Computed values

Crystal; Space group; System; Method; Mean atomic volume [A^3/atom]; experiment
YInN; P3m1; superlattice period 2 + 2; DFT-PBEsol; 17.9; -
Cd4Ag; I4/m; -; DFT-PBEsol; 19.4; -
ZrNiGe; Pnma; -; DFT-HSE06; 15.5; -
AgAuAl2; Pm; superlattice period 3 + 3; DFT-HSE06; 17.0; -
SrZnIn2Pb; I4mm; -; DFT-PBEsol; 27.0; -
IrCd4; Ccce; -; DFT-PBEsol; 23.2; -
Sr2SbBr; R-3m; -; DFT-HSE06; 37.3; -
Mn4Al2InGa; P4/mmm; 1 + 1 superlattice; DFT-PBEsol; 13.6; -
Pt2Pd2Ni2AlGa; Pmmm; superlattice period 2 + 2; PET-OMat-S (machine-learned potential); 13.8; -
KNaCu2TeSe; P3m1; superlattice period 1 + 1; DFT-r2SCAN; 24.1; -
Hf2RuRh; P4/mmm; superlattice period 4 + 4; DFT-r2SCAN; 17.0; -
Zr2CN; P4/mmm; 1 + 1 superlattice; vdW-DF3-opt2; 12.4; -
Ca4AgAuN2; C2/m; superlattice period 2 + 2; PET-OMAD-S (machine-learned potential); 19.3; -
Au2In2Bi; P-3m1; -; DFT-PBEsol; 24.5; -
TiVN2; R-3m; superlattice period 1 + 1; PET-OMat-S (machine-learned potential); 9.2; -
Ni3Pd3Cd2; P-3m1; superlattice period 2 + 2; DFT-r2SCAN; 14.5; -
Pt2TeSeS2; P3m1; superlattice period 1 + 1; r2SCAN+D3(BJ); 20.2; -
CoZnSn; Amm2; -; DFT-r2SCAN; 16.7; -
FeRuNi2Au4; P4mm; superlattice period 2 + 2; DFT-PBEsol; 14.2; -
Ag4Au2InSn; P3m1; 1 + 1 superlattice; DFT-r2SCAN; 19.2; -
In8TeSeS2; Pmm2; superlattice period 2 + 2; HSE12s; 27.0; -
NiZr; P21/m; -; DFT-PBEsol; 16.2; NiZr (Cmcm): volume = 16.65 Å³/atom (diffraction)
IrRuO4; P21; 2 + 2 superlattice; DFT-r2SCAN; 9.6; -
cubic calcium titanate; Pm-3m; -; rigid-ion Morse (force field); 11.4; CaTiO3 (Pnma): volume = 11.17 Å³/atom (diffraction)
Sr2AgPdAu8; P-6m2; 1 + 1 superlattice; PET-MAD-S 1.6 (machine-learned potential); 21.2; -
3R-tungsten disulfide; R3m; -; rVV10; 18.6; volume = 17.74 Å³/atom (diffraction)
Cu3In; Pm-3m; -; DFT-PBEsol; 13.7; -
Hf2ZrTaW4Si4; Aem2; superlattice period 2 + 2; DFT-PBEsol; 15.7; -
Sc6Ru4FeCo; Pmmm; 1 + 1 superlattice; PET-OMat-S (machine-learned potential); 16.3; -
Ti3Si; Pmmn; -; PET-MAD-S 1.6 (machine-learned potential); 15.5; -
rock-salt PbSe; Fm-3m; -; DFT (LDA); 27.5; volume = 28.71 Å³/atom (diffraction)
Y6AsPTe4; P2/m; superlattice period 1 + 1; DFT-PBEsol; 26.3; -